First-principles data

Substitutional antimony on the sulfur site (SbS) in LiScS2 (R-3m, rhombohedral) (sublattice concentration 1/14) was studied in PBE, where its substitution energy equals 3.95 eV.

Within PBEsol, Ga substituting for Al (next to 6 Al, 2 Co, 2 Rh and 4 Ru) in Ru4RhCoAl6 (P4mm) (16.7% Ga) (remark: doubtful) is found to have a density of states within about 0.4 eV of the Fermi level of 0.550 states/eV per atom.

Within PBEsol, substitutional silicon on the aluminum site (SiAl) (site 2 of 3) in ordered Ga0.5Al1.5O3 (R3, rhombohedral) (sublattice concentration 1/12) is found to have a theoretical widest gap near the Fermi level of 4.312 eV and a theoretical gap between filled and empty levels of 0.000 eV. Experimentally, Ga0.5Al1.5O3 (alloy, R-3c) has a band gap of 7.88 eV (film, XPS energy-loss onset).

The (010) surface of Si2CGe (Cm) (6.9 Å film) was studied in PBEsol, where its surface energy equals 0.78 J/m2.